RhMo7Se16 (P1) by HSE06 → calculated band gap 0.72 eV
Cu2Ga2SeS3 (C2) by r2SCAN → density-of-states mass of the electrons 0.16 mₑ, density-of-states mass of the holes 0.87 mₑ, electrons' least distance to the next band, among the states near their edge 1.14 eV, electron mass in the lightest direction 0.16 mₑ, electron mass in the heaviest direction 0.17 mₑ, distance from the electrons' edge to the other spin's 0.00 eV
BiGaO2 (P63/mmc) by r2SCAN → shear modulus 44 GPa, Young's modulus 119 GPa
Tb3Be2Ge4 (C2/m), (001) surface, sites: 2 by the study of adsorption in the RPA (on RPBE's orbitals and structures) → energy of CO on one atom less that at its best other site, in the RPA -0.10 eV
loellingite iron diarsenide by r2SCANh → volume 14.8 Å³ per atom [lab value: volume 15.24 Å³/atom (diffraction)]
ZrNbSn (I4/mmm) by r2SCAN → calculated band gap 0.00 eV
PrSbO4 (P2_1/c), (100) slab by band alignment in G0W0 (on r2SCAN's bands) (remark: about 1.2 eV less on a face of like energy; 4f levels left out) → barrier for electrons from rutile TiO2 by G0W0 at the most stable face 1.99 eV
BiInTe2 (R-3m), (10-17) slab by r2SCAN+rVV10 → surface energy 0.38 J/m²